* scandium arsenate (P2$_{1}$/c): r²SCAN theoretical electronic band gap 2.58 eV
* Al$_{7}$PSb$_{6}$ (I$\bar{4}$m2), ε_[100] = +0.5%, uniaxial: r²SCAN theoretical electronic band gap 1.13 eV
* Sr2Fe3O5 (Cmmm), no spin: r²SCAN volume 12.8 Å3/atom
* CoPt5 (C2/m), at 16 GPa: GGA-PBEsol longitudinal wave speed c$_{L}$ in a polycrystal 4.913 km s⁻¹, transverse sound velocity v$_{t}$ of the polycrystalline aggregate 2.331 km s⁻¹, Debye temperature from elastic constants 326.2 K
* BaAl$_{4}$O$_{7}$ (C2/c), ε_[001] = +2.4%, uniaxial: HSE theoretical electronic band gap 5.55 eV
* InAlSe$_{2}$ (I$\bar{4}$2d), pressure: 1 GPa: PBEsol0 theoretical min. direct gap 2.783 eV
* fcc argon: HSE06+D3 (remark: doubtful: two programs disagree under rVV10) volume 42.6 Å3/atom
* SRO (P2$_{1}$/m): r²SCAN modulus of rigidity (Hill average) 73.44 GPa, Young's modulus (Voigt–Reuss–Hill average) 188.0 GPa, Voigt-Reuss-Hill Poisson ratio ν$_{VRH}$ 0.280, longitudinal wave speed c$_{L}$ in a polycrystal 6.192 km s⁻¹, transverse sound velocity v$_{t}$ of the polycrystalline aggregate 3.422 km s⁻¹ [measured: SrRuO3 (Pnma): shear modulus 60.1 GPa (sound velocities), Young's modulus 161 GPa (sound velocities), Poisson's ratio 0.343 (polycrystal, 97% dense, ultrasonic pulse-echo), longitudinal speed of sound 6.31 km/s (at 97% of the theoretical density, at room temperature, by ultrasonic pulse-echo, on a sintered polycrystal), transverse speed of sound 3.083 km/s (polycrystal, 295 K, experimental column of Table IV)]